silica in No. 9
functional: MACE-MPA-0 (machine-learned potential)
V/N: 15.8 Å^3/atom
measured: volume 14.74 Å³/atom (diffraction)

Li2Sn2O5 in Ccc2
functional: MACE-MPA-0 (machine-learned potential)
V/N: 15.7 Å^3/atom

Al4P3As in No. 160
functional: PBEsol
V/N: 21.1 Å^3/atom

SiGe in P63/mmc, at 4 GPa
functional: r2SCAN
V/N: 17.0 Å^3/atom

Ga2SeS in No. 160
functional: PET-OMat-S+D3(BJ) (machine-learned potential)
V/N: 22.9 Å^3/atom

WMo3S4Se4 in No. 6, (001) in-plane biaxial strain of -2%
functional: PBE+D3(BJ)
V/N: 18.0 Å^3/atom

GdCo5 intermetallic in No. 191, uniaxial strain ε = -3% along [0001]
functional: PBE
V/N: 13.8 Å^3/atom
measured: unstrained GdCo5 (P6/mmm): volume 14.12 Å³/atom (diffraction)

La2AuGe3Si3 in No. 38, 1 GPa
functional: PET-MAD-S 1.6 (machine-learned potential)
V/N: 21.5 Å^3/atom

thallium indium disulfide-II
functional: PBEsol
V/N: 23.4 Å^3/atom
measured: volume 23.39 Å³/atom (diffraction)

titanium niobium sulfide (TiNbS4) in No. 65
functional: PBEsol
V/N: 19.3 Å^3/atom

La2NiSiO6 in No. 123
functional: PBEsol
remark: not the ground state
V/N: 10.8 Å^3/atom

chalcopyrite silver aluminum selenide in No. 122, (110) in-plane biaxial strain of +1.5%
functional: PET-MAD-S 1.6 (machine-learned potential)
V/N: 25.0 Å^3/atom
measured: unstrained AgAlSe2 (I-42d): volume 23.83 Å³/atom (diffraction)

YRe2SiC in No. 63, uniaxial strain ε = +0.5% along [001]
functional: SevenNet-0 (machine-learned potential)
V/N: 15.8 Å^3/atom

WSeTe in No. 186, uniaxial strain ε = +2% along [11-20]
functional: optB88-vdW
V/N: 24.4 Å^3/atom

hexagonal GeSb2Te4 in R-3m
functional: PET-OMAD-S (machine-learned potential)
V/N: 28.8 Å^3/atom

zirconium hafnium titanium selenide (ZrHf2TiSe8) in No. 21
functional: MACE-MPA-0 (machine-learned potential)
V/N: 26.4 Å^3/atom

Hf4ZnSn intermetallic in No. 12
functional: revPBE
V/N: 21.4 Å^3/atom

tungsten molybdenum oxide (WMoO6) in No. 90
functional: PET-MAD-S 1.6 (machine-learned potential)
V/N: 13.7 Å^3/atom

LiNbS3 in R3c, +0.5% biaxial strain in the (0001) plane
functional: PBE
V/N: 19.7 Å^3/atom

ZrNbN2 in P-6m2, -0.5% biaxial strain in the (0001) plane
functional: r2SCAN
V/N: 11.3 Å^3/atom

bismuth phosphide (BiP6) in No. 12
functional: WC
V/N: 18.8 Å^3/atom

lead niobium oxide (PbNbO3) in No. 221
functional: MACE-MPA-0 (machine-learned potential)
V/N: 14.0 Å^3/atom

hafnium titanate in No. 119, (001) in-plane biaxial strain of +0.75%
functional: PET-MAD-S 1.6 (machine-learned potential)
V/N: 12.8 Å^3/atom

Al3BAs4 in Cm
functional: PET-OMat-S (machine-learned potential)
V/N: 21.1 Å^3/atom

indium gallium aluminum phosphide (InGaAlP3) in No. 156, 17% unlike-species pairs, P3m1 ordering
functional: GFN1-xTB (tight binding)
V/N: 23.1 Å^3/atom

SiTe2 in I-42d
functional: PBEsol
V/N: 32.4 Å^3/atom

glaserite-type K3NaCr2O8, 3 GPa
functional: PBE
V/N: 15.3 Å^3/atom
measured: K3NaCr2O8 (P-3m1) at ambient pressure: volume 15.96 Å³/atom (diffraction)

rock-salt zirconium carbide, (110) in-plane biaxial strain of +0.8%
functional: PBEsol
V/N: 12.9 Å^3/atom
measured: unstrained ZrC (Fm-3m): volume 12.98 Å³/atom (298 K, diffraction)

Sr2CrCoO6 in P4/mmm
functional: PET-OMat-S (machine-learned potential)
V/N: 11.6 Å^3/atom

Ag4CuInSn2 intermetallic in No. 6
functional: r2SCAN
V/N: 19.5 Å^3/atom

L12 Au3Ag
functional: PBEsol
V/N: 17.1 Å^3/atom

indium gallium nitride (In4GaN5) in No. 44
functional: PBEsol
V/N: 14.6 Å^3/atom